Computed values

| Formula | Symmetry | Case | Functional | Calculated band gap Eg [eV] | experiment |
|---|---|---|---|---|---|
| ZnTi2N MAX phase | - | sheared by +3.38% between the [0001] and [11-20] axes | r2SCAN+rVV10 | 0.00 | - |
| TeO3 | R-3c | -1.6% uniaxial strain along [0001] | DFT-HSE06 | 3.10 | unstrained TeO3 (VF3-type rhombohedral (phase I, beta-TeO3), R-3c): band gap 3.25 eV (powder) |
| V2Ir | Fd-3m | on the lattice of Cr2Ir | DFT-HSE06 | 0.00 | unstrained V2Ir (phase not stated): band gap 0 eV (a metal, no gap) |
| In4Cu9 | P-43m, #215 | P = 2.5 GPa | MN12-SX | 0.00 | - |
| Cd3Hg4Se2Te5 | R3m, #160 | at the lattice parameters of Hg4Zn3Se2Te5 | DFT-HSE06 | 0.18 | - |
| PdV5 | C2/m, #12 | (001)-plane biaxial strain: -2.25%, cell clamped out of plane | DFT-r2SCAN | 0.00 | - |
| Ga2B3N5 | Cm, #8 | (010)-plane biaxial strain: +1.5%, cell clamped out of plane | rMS-RPBEl | 3.08 | - |
| AlIn2P3 | I4/mmm, #139 | - | r2SCAN-L | 0.00 | - |